ordered Ta1.5Nb0.5Se5 in #99 was studied in MACE-MPA-0 (machine-learned potential) (remark: without LO-TO splitting), where its highest zone-center phonon frequency equals 277 cm⁻¹.

Within LDA, B2 MnNi in #221 is found to have a volume of 11.3 Å³ per atom. Experiment gives it a volume of 13.23 Å³/atom (diffraction).

In2KCAs in #99 was studied in PBE (remark: doubtful), where its density of states within about 0.2 eV of the Fermi level equals 0.186 states/eV per atom.

Hf2TiO6 in P-3m1 (on the lattice of Hf2ZrO6) was studied in LDA (VWN), where its hole mass (harmonic mean over directions) equals 0.698 m_e.